* KBa<sub>5</sub>Ru<sub>2</sub>H<sub>12</sub>OF (space group P4/m): DFT-r2SCAN compression modulus 50 GPa
* Li<sub>3</sub>Ti<sub>4</sub>PdPt<sub>3</sub>In<sub>3</sub>Sn (space group R3m): r2SCAN+rVV10 compression modulus 137 GPa
* NaCu2VO4 (space group I-42m): r2SCAN+U compression modulus 91 GPa
* Cu<sub>3</sub>AsO<sub>3</sub> (space group R3c): r2SCAN+U compression modulus 19 GPa
* triclinic Na3Li2SrNbNiAs4 (space group P1): r2SCAN+rVV10 compression modulus 45 GPa
* TiTaN<sub>2</sub> (space group P6<sub>3</sub>/mmc): DFT-r2SCAN compression modulus 315 GPa
* RuAsSe (space group Pc): r2SCAN+rVV10 compression modulus 152 GPa
* AlTiB<sub>2</sub>O<sub>6</sub> (space group C2/c): r2SCAN+U compression modulus 228 GPa
* GeSiO<sub>4</sub> (space group I-4): DFT-r2SCAN compression modulus 28 GPa
* Zr2N (space group I41/amd): DFT-PBEsol compression modulus 171 GPa
* SrCaCuSi (space group R3m): r2SCAN+rVV10 compression modulus 29 GPa
* wurtzite MgSe: r2SCAN+rVV10 compression modulus 51 GPa; vs expt.: MgSe (Fm-3m): bulk modulus = 62.8 GPa (powder, energy-dispersive X-ray diffraction under pressure)
* Ag<sub>3</sub>HgVO<sub>4</sub> (space group R3m): DFT-r2SCAN compression modulus 76 GPa
* TlBaLaSi3O9 (space group Cc): DFT-r2SCAN compression modulus 65 GPa
* Ti<sub>2</sub>NbO<sub>6</sub> (space group I4<sub>1</sub>/amd): DFT-r2SCAN compression modulus 176 GPa
* NaLiPbSnBi6 (space group R3m): r2SCAN+rVV10 compression modulus 32 GPa